{"compound": "Cu6PbGa", "space_group": "Pmm2", "method": "SevenNet-l3i5 (machine-learned potential)", "volume [Å³ per atom]": 14.3}
{"compound": "N4 Nb1 O4 Ta3", "space_group": "No. 8", "system": "+3% biaxial strain in the (001) plane", "method": "HSE06@PBE", "calculated smallest direct gap [eV]": 3.472}
{"compound": "Ge1 Mg4 N8 Si2 Sn1", "space_group": "No. 1", "method": "HSE06+D3(BJ)", "calculated band gap [eV]": 4.06}
{"compound": "manganese iron boride MnFeB2", "space_group": "No. 26", "method": "DFT-PBEsol", "formation energy [eV per atom]": -0.49}
{"compound": "zirconium germanate", "space_group": "No. 115", "system": "at 6 GPa", "method": "DFT-PBE", "remark": "doubtful", "hole mass (harmonic mean over directions) [m_e]": 1.494}
{"compound": "boron subphosphide", "space_group": "No. 166", "system": "+2% biaxial strain in the (10-10) plane", "method": "DFT-PBEsol", "energy relative to the unstrained cell [meV/atom]": 10.16, "mean in-plane stress, positive in tension [GPa]": 9.146}
{"compound": "cesium manganese telluride Cs2MnTe2", "space_group": "No. 72", "system": "-4.5% uniaxial strain along [010], other dimensions held", "method": "DFT-r2SCAN", "mean distance to the nearest neighbour [Å]": 3.161, "shortest distance from Mn to its first shell of neighbours [Å]": 2.769, "longest distance from Mn to its first shell of neighbours [Å]": 2.769}
{"compound": "Cd6 Se1 Te5", "space_group": "No. 65", "method": "DFT-HSE06", "calculated band gap [eV]": 0.00}
{"compound": "ordered GaSe0.25S0.75", "space_group": "No. 156", "system": "at 4 GPa", "method": "PBE+D3(BJ)", "volume [Å³ per atom]": 20.3}
{"compound": "scandium bismuth iron oxide ScBi2FeO6", "space_group": "No. 146", "system": "-2% biaxial strain in the (0001) plane", "method": "DFT-HSE06", "largest spin moment on one atom [μB]": 4.199}
{"compound": "S1 Se1 Sn1", "space_group": "No. 7", "method": "DFT-PBEsol", "volume [Å³ per atom]": 29.2}
{"compound": "h-BN", "space_group": "P63/mmc", "system": "-2% biaxial strain in the (0001) plane", "method": "optB88-vdW", "remark": "doubtful", "hole mass (harmonic mean over directions) [m_e]": 1.097}
{"compound": "LiCl", "space_group": "P63mc", "method": "PBE+D3", "volume [Å³ per atom]": 20.1, "observed": "LiCl (Fm-3m): volume 17.00 Å³/atom (diffraction)"}
{"compound": "niobium tin sulfide NbSnS4", "space_group": "No. 164", "method": "r2SCAN+D3(BJ)", "lattice constant a [Å]": 3.523, "lattice constant c [Å]": 11.75, "density [g/cm³]": 4.467, "mean distance to the nearest neighbour [Å]": 2.517}
{"compound": "rhombohedral CsGeCl3", "space_group": "R3m", "system": "-1.5% biaxial strain in the (0001) plane", "method": "HSE06@PBE", "calculated smallest direct gap [eV]": 2.683}
{"compound": "LiGaSiO4", "space_group": "C2/m", "method": "PBE0@PBE", "calculated smallest direct gap [eV]": 6.160}
{"compound": "Ni2Ag3Al3", "space_group": "P4mm", "method": "DFT-r2SCAN", "formation energy [eV per atom]": -0.05}
{"compound": "C5 Pb1 Si4", "space_group": "No. 160", "method": "DFT-PBE", "volume [Å³ per atom]": 12.0}
{"compound": "WNb6", "space_group": "Fmmm", "system": "-1.2% uniaxial strain along [100]", "method": "DFT-PBEsol", "volume [Å³ per atom]": 17.1}
{"compound": "Ge1 Ni2 Pt2 Si3", "space_group": "No. 6", "system": "+0.8% uniaxial strain along [010]", "method": "MACE-MPA-0 (machine-learned potential)", "energy relative to the unstrained cell [meV/atom]": 0.246, "uniaxial stress, positive in tension [GPa]": 0.698}
{"compound": "thortveitite-type Cd2As2O7", "space_group": "C2/m", "method": "DFT (LDA)", "calculated band gap [eV]": 1.41}
{"compound": "hafnium disulfide", "system": "2D form, +0.75% uniaxial strain in its plane, at right angles to a shortest lattice vector", "method": "DFT-PBEsol", "ionization potential [eV]": 6.31}
{"compound": "Nb1 S3 Se1 Ta1", "space_group": "No. 156", "system": "-0.8% biaxial strain in the (0001) plane", "method": "DFT-PBEsol", "density of states within about 0.2 eV of the Fermi level [states/eV per atom]": 0.819}
{"compound": "ordered Ga0.75Al0.25N", "space_group": "No. 6", "system": "+1.2% uniaxial strain along [010]", "method": "PET-OMAD-S+D3(BJ) (machine-learned potential)", "energy relative to the unstrained cell [meV/atom]": 1.384, "uniaxial stress, positive in tension [GPa]": 3.341}
{"compound": "manganese(II) chloride", "space_group": "No. 12", "method": "PET-OMat-S (machine-learned potential)", "remark": "doubtful: it includes the strain energy of another functional's geometry", "formation energy [eV per atom]": -1.27, "observed": "MnCl2 (R-3m): formation enthalpy -113 kcal/mol (298 K)"}
{"compound": "Li3Al2NiO6", "space_group": "C2/m", "method": "PET-OMat-S (machine-learned potential)", "lowest optical phonon at the zone centre (negative if imaginary) [cm⁻¹]": 194.4}
{"compound": "indium gallium aluminum oxide InGa2AlO6", "space_group": "No. 146", "method": "MACE-MPA-0 (machine-learned potential)", "volume [Å³ per atom]": 10.3}
{"compound": "Ba1 Cu1 F1 O1", "space_group": "No. 129", "method": "revPBE", "remark": "doubtful", "hole mass (harmonic mean over directions) [m_e]": 2.813}
{"compound": "Bi1 Fe1 O6 Pb1 Ti1", "space_group": "No. 44", "system": "+1% biaxial strain in the (001) plane", "method": "DFT-PBEsol", "remark": "doubtful", "hole mass (harmonic mean over directions) [m_e]": 1.845}
{"compound": "silver yttrium indium telluride Ag2YInTe4", "space_group": "No. 82", "method": "PBE0@PBE", "calculated band gap [eV]": 2.57}
{"compound": "Pb2SnTiO6", "space_group": "Amm2", "method": "DFT-PBEsol", "lowest optical phonon at the zone centre (negative if imaginary) [cm⁻¹]": -48.73}
{"compound": "PdAgSn8 intermetallic", "space_group": "No. 21", "method": "MACE-MPA-0 (machine-learned potential)", "shear modulus (Hill average) [GPa]": 7.05, "Young's modulus (Hill average) [GPa]": 20.18}